First-principles data

Formula, Space group, System, Theory, Remark, Electron affinity [eV], measured
(11-20)-oriented Hg₂AsI surface, R3m, 4.5 Å thin film, DFT (PBEsol), -, 3.65, -
Bi₂OS₂, P4/nmm, "sheet, 2-layer-thick film", DFT-LDA, "doubtful: the k-points may have missed a band edge, or a crossing of bands", 4.63, -
α-SnSe, Pnma, "sheet, 2-layer-thick film", rev-vdW-DF2, -, 3.74, "SnSe (orthorhombic (GeS-type, Pnma)): electron affinity = 4.03 eV ((100) face, photoemission plus optical absorption)"
(001)-oriented scheelite-type PbWO₄ surface, I4₁/a, 11.9 Å thin film, WC, -, 4.05, -
(11-20)-oriented hexagonal diamond Si surface, -, H-terminated 9.6 Å slab, WC, -, 3.48, -
CdO, -, "(001) film, ca. 12 Å thick, outermost cadmium exchanged for magnesium", PBE+D3, -, 4.32, -
(10-10)-oriented wurtzite ZnSe surface, -, 6.9 Å thin film, DFT (PBEsol), -, 3.83, ZnSe (F-43m): electron affinity = 4.09 eV (approximate value)
(0001)-oriented hexagonal Gd₂O₃ surface, P-3m1, 17.5 Å thin film, DFT (PBEsol), -, 2.85, Gd2O3 (Ia-3): electron affinity = 2.5 eV